At the DFT (PBEsol) level, F<sub>6</sub>PtZn in R-3 shows a lowest q = 0 optical phonon frequency ν<sub>opt</sub> (minus sign if imaginary) of 135.7 cm⁻¹, an average ε<sub>∞</sub> of 3.324, a static refractive index n(0) averaged over directions of 1.823 and an optical birefringence (extraordinary minus ordinary) of 0.058. At the r2SCAN meta-GGA level, Ir<sub>9</sub>Nb<sub>2</sub>Ti in P-3m1 shows a compression modulus of 335 GPa. At the HSE06+BSE level, tetragonal SrHfO3 in I4/mcm (+1.5% biaxial strain in the (110) plane) shows an E<sub>B</sub> of the lowest-lying direct exciton of 0.544 eV and a BSE refractive index at 589 nm of 2.137. According to PET-MAD-S 1.6 (machine-learned potential), SrMg2AsP in P3m1 (3 + 3 superlattice) has a κ<sub>l</sub>,avg (300 K) of 5.249 W/m·K, a lattice thermal conductivity perpendicular to the c axis at 300 K of 6.159 W/m·K, a c-axis κ<sub>lat</sub> at 300 K of 3.429 W/m·K and an isotropic average of the lattice thermal conductivity tensor at 300 K in the absence of isotopic disorder of 5.307 W/m·K. According to HSE06 hybrid DFT, Ba<sub>2</sub>In<sub>3</sub>Sn in Cm has an E<sub>f</sub> of -0.57 eV/atom. According to HISS+SOC, BaO<sub>10</sub>Si<sub>2</sub>Sr<sub>5</sub> in Fmm2 has a calculated energy gap of 6.08 eV. At the HLE16 level, ordered Ga<sub>0.2</sub>Al<sub>0.8</sub>Sb in I-4m2 shows a m<sub>h</sub>* (harmonic average over directions) of 0.190 m0. At the r2SCAN meta-GGA level, F<sub>6</sub>MoSr in I4/m shows an E<sub>f</sub> of -3.26 eV/atom. At the r2SCAN meta-GGA level, Th2NAsO in P3m1 shows a V/N of 19.9 Å^3/atom. At the r2SCAN meta-GGA level, LaPd5P in P4/mmm shows an E<sub>f</sub> of -0.69 eV/atom. At the r2SCAN meta-GGA level, K<sub>3</sub>LuO<sub>8</sub>Ta<sub>2</sub> in P-3m1 shows a ρ<sub>calc</sub> of 5.413 g/cm3, a mean NN distance of 2.043 Å, a length of lattice vector a of 6.046 Å, a lattice parameter c of 7.579 Å and an average of the 4 shortest interatomic distances from the Ta site of 1.852 Å. According to RPA@PBEsol, CoGa<sub>2</sub>V in P4/mmm (remark: doubtful: it includes the strain energy of another functional's geometry) has an E<sub>f</sub> of -0.23 eV/atom. At the SevenNet-0 (machine-learned potential) level, BiCa<sub>2</sub>Cs<sub>2</sub>Sb in P4mm (remark: doubtful: it relaxed to a cell whose proportions differ from the given one's by over 8%; without LO-TO splitting) shows a highest phonon wavenumber at q = 0 (without LO–TO splitting) of 160 cm⁻¹. At the r2SCAN+D4 level, ClHNa<sub>2</sub>O in P2<sub>1</sub>/m shows a V/N of 14.9 Å^3/atom. At the SevenNet-l3i5 (machine-learned potential) level, CoGaRe<sub>2</sub> in F-43m (cell parameters taken from Mn<sub>2</sub>CoGa) (remark: without LO-TO splitting) shows a highest phonon wavenumber at q = 0 (without LO–TO splitting) of 228 cm⁻¹. According to r2SCAN meta-GGA, GaMgNi<sub>2</sub> in P4/mmm has a compression modulus of 135 GPa. At the r2SCAN meta-GGA level, Al<sub>4</sub>CdP<sub>4</sub>Te in R3m (+2% axial strain along [11-20] at fixed cross-section) shows a calculated energy gap of 0.52 eV. At the rVV10 level, CdI2-type Te<sub>2</sub>V ([1-100], [11-20] shear strain component = +2.25%) shows a density of states N(E) averaged over approximately E<sub>F</sub> ± 0.2 eV of 0.806 states/eV per atom, an average Fermi velocity of 2.030 10⁵ m/s, a spin polarisation in the vicinity of the Fermi level of 71.58 %, a largest atomic spin magnetic moment of 1.358 Bohr magnetons, an E<sub>strained</sub> − E<sub>unstrained</sub> of 0.079 meV/atom and a shear stress of 0.186 GPa. According to PET-MAD-S 1.6 (machine-learned potential), antifluorite Mg2Ge in Fm-3m has a lowest q = 0 optical phonon frequency ν<sub>opt</sub> (minus sign if imaginary) of 217.0 cm⁻¹. According to DFT-LDA, O<sub>4</sub>Sr<sub>2</sub>Ti in Pbam (remark: doubtful: it includes the strain energy of another functional's geometry) has an E<sub>f</sub> of -3.46 eV/atom. As measured, O4Sr2Ti (I4/mmm) has a formation enthalpy of -2288 kJ/mol, or -3.387 eV/atom (298 K, Kubaschewski's thermochemical tables). At the DFT (PBEsol) level, Li2AcBSe4 in I-42m shows a m<sub>h</sub>* (harmonic average over directions) of 0.574 m0, a G<sub>H</sub> of 29.11 GPa, a Young's modulus (Voigt–Reuss–Hill average) of 74.37 GPa, a single-crystal elastic constant C11 of 100.0 GPa, a single-crystal elastic constant C12 of 36.41 GPa and a single-crystal elastic constant C13 of 38.54 GPa. According to r2SCAN+D3(BJ)-ATM, Cs<sub>2</sub>Ge<sub>2</sub>S<sub>4</sub>SeTe in P1 (remark: doubtful: it includes the strain energy of another functional's geometry) has an E<sub>f</sub> of -0.76 eV/atom. According to rev-vdW-DF2, CaPRh in P6<sub>3</sub>/mmc has an E<sub>f</sub> of -0.97 eV/atom. At the SevenNet-0 (machine-learned potential) level, O<sub>4</sub>Zn<sub>2</sub>Zr in Imma (remark: without LO-TO splitting) shows a highest phonon wavenumber at q = 0 (without LO–TO splitting) of 632 cm⁻¹.